Simulation summary

HSE06 gives the lutetium silver copper sulfide LuAgCu₄S₄ in P2/c a calculated band gap of 2.00 eV.

r²SCAN predicts that intermetallic TmTaRu₂ in Fm3̄m (remark: 4f moments left out) has a net moment of 0.00 μB/atom.

r²SCAN gives La2RhSi3 in P6/mmm an energy of formation of -0.99 eV/atom.

r²SCAN predicts that intermetallic Mg₃Cd₄Pb₅ in P4/mmm has a net moment of 0.00 μB/atom.

r²SCAN+rVV10 predicts that Cs₆AuSbTe in Imm2 has a volume of 56.1 Å³/atom.

r²SCAN gives NaHSe in P2₁/m a density of 2.95 g/cm³, an energy above competing phases of -43 meV/atom and a cohesive energy of 2.69 eV/atom.

r²SCAN predicts that Ba2SnTe4 in Fd-3m has a volume of 44.5 Å³/atom.

HSE06 predicts that LaVOSe₂ in C2/m has a calculated band gap of 0.76 eV.

r²SCAN+U gives the iron molybdenum oxide FeMoO₄ in I4̄m2 a density of 2.26 g/cm³ and an energy above competing phases of 93 meV/atom. Measurements on FeMoO4 (β (MnMoO4 type, monoclinic), C2/m) find a density of 4.368 g/cm³ (X-ray density).

r²SCAN gives Zr₂Cr₃Si₃H in P4/nmm a net moment of 0.00 μB/atom.

HSE06 predicts that scheelite-type LiBiF₄ has an energy of formation of -2.67 eV/atom.

HSE06 gives the bismuth mercury telluride Bi₂HgTe₃ in P3̄m1 a calculated band gap of 0.00 eV.

r²SCAN+U predicts that MnAlBO4 in Pnma has a calculated band gap of 4.13 eV.

HSE06 gives LiC₂O₂ in C2/m a calculated band gap of 3.70 eV.

r²SCAN+rVV10 gives half-Heusler LuPdBi a shear modulus of 44 GPa and a Young's modulus of 114 GPa.

r²SCAN+rVV10 predicts that Fr₂LiOs(CN)₆ in Fm3̄m has a net moment of 0.06 μB/atom.

PBE predicts that Ag2O in P-3m1 has a volume of 14.7 Å³/atom. Experimentally, Ag2O (Pn-3m) has a volume of 17.50 Å³/atom (diffraction).

PBEsol+DMFT at 600 K with a fixed double counting predicts that intermetallic Fe₃Co₄Ga in Im3̄m (double counting: fixed, kelvin: 600) has a magnetic ions' share of the states at the poorer edge of the gap by DMFT, taken as 0 if there is no gap or a wide band sets it of 0.0 %.

r²SCAN predicts that half-Heusler MgCuSb in F-43m has an energy of formation of -0.34 eV/atom.

r²SCAN predicts that the palladium hafnium sulfide PdHfS₂ in Pnma has an energy of formation of -1.28 eV/atom.

PBE predicts that the chromium tin fluoride CrSnF₄ in R3 has a largest atomic moment of 3.01 μB, a magnetisation of 0.46 T and a lead of parallel spins over the best other order of 9 meV per magnetic atom.

r²SCAN predicts that the manganese oxide Mn₂O₃ in Im3̄ has a largest atomic moment of 4.55 μB, a magnetisation of 1.30 T, a size of the spin polarisation at Fermi level of 100 % and a lead of parallel spins over the best other order of -9 meV per magnetic atom. In experiments on Mn2O3 (Pbca), the ordered moment is 3.5 μB (for Mn, 2 K, neutron powder diffraction).

r²SCAN+rVV10 gives Rb₃TlAsTe₄ in P3 a density of 4.88 g/cm³, an energy above competing phases of 42 meV/atom and a cohesive energy of 2.71 eV/atom.

r²SCAN predicts that the tantalum arsenide Ta₅As₄ in I4/m has an energy of formation of -0.60 eV/atom.

r²SCAN+rVV10 gives the erbium iridium antimonide ErIrSb in F4̄3m an energy given off on taking up N2 of 4.04 eV per molecule.

r²SCAN+U predicts that the potassium copper cobalt fluoride K₂CuCoF₆ in P4₂/mcm has a largest atomic moment of 2.56 μB and a lead of parallel spins over the best other order of -67 meV per magnetic atom.

HSE06 gives K3NaO2 in Ibam a calculated least direct gap of 3.14 eV, a density of 2.41 g/cm³ and an energy above competing phases of 37 meV/atom.

r²SCAN+rVV10 predicts that the lead palladium bromide PbPdBr₆ in R3̄ has a density of 5.46 g/cm³, an energy above competing phases of 40 meV/atom and a cohesive energy of 2.60 eV/atom.

r²SCAN predicts that intermetallic Zr₂VFe₃ in P6₃/mmc has a largest atomic moment of 2.44 μB, a magnetisation of 0.48 T and a size of the spin polarisation at Fermi level of 25 %.

r²SCAN predicts that the lanthanum palladium bismuth antimonide LaPdBiSb in P4/nmm has a bulk modulus of 65 GPa.

HSE06 gives hexagonal BaF₂ a volume of 17.2 Å³/atom. Measurements on BaF2 (Fm-3m) find a volume of 19.86 Å³/atom (diffraction).

r²SCAN+U gives the chromium rhenium oxide CrReO₅ in P4/n a largest atomic moment of 2.18 μB, a magnetisation of 0.00 T and a lead of parallel spins over the best other order of -139 meV per magnetic atom.